GGA-PBE gives rock-salt SnSb [Fm-3m] (remark: doubtful) a density of states within about 0.2 eV of the Fermi level of 0.481 states/eV per atom.

GGA-PBEsol predicts that Ni2In-type Cu2In (under an applied pressure of 6 GPa) has a density of states within about 0.2 eV of the Fermi level of 0.181 states/eV per atom.

MS2 gives Zr2FeB2 [P4/mbm, tetragonal] (+3.6% shear, axes [001] and [100]) a density of states within about 0.2 eV of the Fermi level of 0.192 states/eV per atom and a largest spin moment on one atom of 0.047 μB.

r2SCAN+rVV10 predicts that FeBN2 [P-3m1, trigonal] (under an applied pressure of 4 GPa) has a density of states within about 0.2 eV of the Fermi level of 0.434 states/eV per atom.

GGA-PBE gives Fe2Pt3Ni3 [P4mm] a density of states within about 0.2 eV of the Fermi level of 0.838 states/eV per atom, a spin polarisation near the Fermi level of -53.73 % and a largest spin moment on one atom of 3.145 μB.

GGA-PBE gives Ag3SeS2 [P4/mmm, tetragonal] a density of states within about 0.2 eV of the Fermi level of 0.607 states/eV per atom.

GGA-PBEsol predicts that Pb2SrHfO6 [Fm-3m] has a density of states within about 0.2 eV of the Fermi level of 1.262 states/eV per atom.

GGA-PBE gives body-centered cubic V a density of states within about 0.2 eV of the Fermi level of 1.791 states/eV per atom, a mean Fermi velocity of 3.899 10⁵ m/s, a shear modulus (Hill average) of 34.48 GPa, a Young's modulus (Hill average) of 97.35 GPa, an elastic constant C11 of 265.7 GPa and an elastic constant C12 of 142.3 GPa. Measurements on V (Im-3m) find a shear modulus of 47.41 GPa (298 K, quasi-isotropic), a Young's modulus of 128 GPa (293 K), a C11 of 228 GPa (single crystal, 300 K) and a C12 of 119 GPa (single crystal, 300 K).

DFT-LDA gives Ge2Al2Te5 [P-3m1, trigonal] (in the Ge2Ga2Te5 lattice) (remark: doubtful) a density of states within about 0.2 eV of the Fermi level of 0.139 states/eV per atom.

GGA-PBEsol predicts that Zr2TaNbN4 [P-6m2] (-0.75% biaxial strain in the (11-20) plane) has a density of states within about 0.2 eV of the Fermi level of 0.375 states/eV per atom, an energy relative to the unstrained cell of 2.510 meV/atom and a mean in-plane stress, positive in tension of -4.782 GPa.

PBE+U predicts that Ca2CrReO6 [Fm-3m, cubic] (in the Sr2CrReO6 lattice) (remark: doubtful) has a density of states within about 0.2 eV of the Fermi level of 0.257 states/eV per atom, a spin polarisation near the Fermi level of -100 % and a largest spin moment on one atom of 2.694 μB.

DFT-LDA predicts that GeBi2Te4 [R-3m, rhombohedral] has a density of states within about 0.2 eV of the Fermi level of 0.256 states/eV per atom.

optB88-vdW gives NbTaP2 [P-6m2] (remark: doubtful) a density of states within about 0.2 eV of the Fermi level of 0.181 states/eV per atom.

GGA-PBE gives WC [P63mc, hexagonal] (+3.6% (0001) biaxial strain) a density of states within about 0.2 eV of the Fermi level of 0.460 states/eV per atom, an energy relative to the unstrained cell of 53.16 meV/atom and a mean in-plane stress, positive in tension of 18.29 GPa.

GGA-PBEsol gives TaN [P63/mmc, hexagonal] a density of states within about 0.2 eV of the Fermi level of 0.218 states/eV per atom, a shear modulus (Hill average) of 229.8 GPa, a Young's modulus (Hill average) of 567.7 GPa, an elastic constant C11 of 601.2 GPa, an elastic constant C12 of 254.9 GPa and an elastic constant C13 of 172.8 GPa. In experiments on TaN (hcp), the Young's modulus is 575.6 GPa.

r2SCAN+D3(BJ) predicts that AuAlTe2 [P3m1] (-1.2% biaxial strain in the (0001) plane) has a density of states within about 0.2 eV of the Fermi level of 0.234 states/eV per atom and a mean Fermi velocity of 3.137 10⁵ m/s.